With PBE0@PBE, we obtain for alpha-CaF$_2$ a calculated bandgap of 10.29 eV. As measured, CaF2 (Fm-3m) has a band gap of 12.2 eV.
Calculations on antifluorite Li2S [Fm-3m] with PBE0@PBE yield a calculated bandgap of 5.00 eV.
Calculations on cubic BN with HSE06@PBE yield a calculated bandgap of 5.87 eV. Experimentally, it has a band gap of 6.4 eV (zincblende, 300 K).
Calculations on AsIn$_3$P$_2$ [P3m1] with GW (G₀W₀@PBEsol) yield a calculated bandgap of 0.64 eV.
With DFT-PBE, we obtain for cubic Laves phase Ir$_2$Sr (ε$_{biax}$ = +3% in the (001) plane) a calculated bandgap of 0.00 eV. When unstrained Ir2Sr (Fd-3m) is measured, the band gap is 0 eV (a metal, no gap).
Calculations on NaO$_2$Tl [R$\bar{3}$m] with DFT-r2SCAN yield a calculated bandgap of 1.05 eV.
Calculations on cubic F$_2$Sr [Fm$\bar{3}$m] with GW (G₀W₀@PBE) yield a calculated bandgap of 10.18 eV.
Calculations on GaIn$_2$N$_3$ [P$\bar{3}$m1] (in the unit cell of Sc$_2$GaN$_3$) with DFT (LDA) yield a calculated bandgap of 0.69 eV.
Calculations on ilmenite-type GeMgO$_3$ [R$\bar{3}$] (under an applied pressure of 8 GPa) with HSE06@PBE yield a calculated bandgap of 6.16 eV. As measured, GeMgO3 (Pbca) at ambient pressure has an optical gap of 5.68 eV (polycrystal, 295 K, diffuse reflectance).
With r²SCANh, we obtain for CdTe$_2$Zn [P3m1] a calculated bandgap of 1.85 eV.
With GW (G₀W₀@PBE), we obtain for B4 MgSe a calculated bandgap of 4.14 eV. As measured, MgSe (zinc blende, F-43m) has a band gap of 4.05 eV (300 K).
With PBEsol0, we obtain for half-Heusler PtSnTi a calculated bandgap of 2.20 eV.
With GW (G₀W₀@PBE), we obtain for half-Heusler LiMgP a calculated bandgap of 2.38 eV. When it is measured, the band gap is 2.3 eV (cubic MgAgAs type (C1b, half-Heusler), powder, 300 K, UV-Vis diffuse reflectance).
With DFT-PBEsol, we obtain for B2 HfRu [Pm$\bar{3}$m] (in the unit cell of LuRu) a calculated bandgap of 0.00 eV.
With TPSS, we obtain for OsS2 [P42/mnm] a calculated bandgap of 0.00 eV. When OsS2 (pyrite, Pa-3) is measured, the optical gap is 2.0 eV (polycrystal).
Calculations on CaNi$_2$Si$_2$ [I4/mmm] (in the unit cell of LaNi$_2$Si$_2$) with DFT-PBEsol yield a calculated bandgap of 0.00 eV.
Calculations on fluorite-type Ga$_2$Pt [Fm$\bar{3}$m] with WC yield a calculated bandgap of 0.00 eV. Measurements on it find a band gap of 0 eV (CaF2 type, a metal, no gap).
With rev-vdW-DF2, we obtain for As$_2$CSr [R$\bar{3}$m] a calculated bandgap of 0.70 eV.
Calculations on Pt2Ga3 [P-3m1] with PW91 yield a calculated bandgap of 0.00 eV.
Calculations on GeMoSiW [P3m1] with DFT-PBEsol yield a calculated bandgap of 0.00 eV.
With DFT (LDA), we obtain for GeSiO4 [I-4] a calculated bandgap of 4.65 eV.
With HSE06@PBE, we obtain for LiBC [P63/mmc] (-0.5% uniaxial strain along [1-100]) a calculated bandgap of 1.61 eV.
Calculations on Na2Te [Fm-3m] (-2.4% biaxial strain in the (001) plane, other dimensions held) with PBE0@PBE yield a calculated bandgap of 3.66 eV.
With DFT-PBEsol, we obtain for CRuTiW [P$\bar{6}$m2] (in the unit cell of TiWAlC) a calculated bandgap of 0.00 eV.
Calculations on zinc-blende BeS [F-43m] (at 6 GPa) with PBE+D4 yield a calculated bandgap of 2.95 eV. When BeS (F-43m) at ambient pressure is measured, the band gap is 5.5 eV.
With DFT (LDA), we obtain for CdS$_4$Zn$_3$ [Cm] (in the unit cell of CdZn$_3$Se$_4$) a calculated bandgap of 1.21 eV. As measured, Cd0.25Zn0.75S (alloy, P63mc) has a band gap of 3.2 eV (film, optical absorption).
With HSE06@PBE, we obtain for wurtzite CdTe [P63mc] a calculated bandgap of 1.50 eV. Measurements on CdTe (P63mc) find a band gap of 1.47 eV (film, UV-Vis absorption).
Calculations on wurtzite HgSe [P6$_3$mc] with B3LYP (remark: doubtful: the k-mesh, or the interpolation on it, may be too coarse) yield a calculated bandgap of 0.39 eV. In experiments on HgSe (F-43m), the band gap is 0.0 eV (zero-gap material).
With DFT (LDA), we obtain for rock-salt NSc [Fm$\bar{3}$m] (under an applied pressure of 1.5 GPa) a calculated bandgap of 0.00 eV. Experimentally, NSc (Fm-3m) at ambient pressure has a band gap of 0.9 eV.
Calculations on BeHgS$_2$ [R3m] (+3.6% [0001] uniaxial strain) with DFT-PBEsol yield a calculated bandgap of 0.43 eV.
With DFT-PBEsol, we obtain for Mg$_2$Sb$_2$Sr [P$\bar{3}$m1] (ε$_{biax}$ = +2% in the (0001) plane) a calculated bandgap of 0.69 eV.
Calculations on α-NiS [P63/mmc] with HSE03 yield a calculated bandgap of 0.00 eV. Measurements on NiS (P63/mmc) find a band gap of 0.15 eV (hexagonal NiAs-type, low-temperature phase, single crystal, optical reflectivity).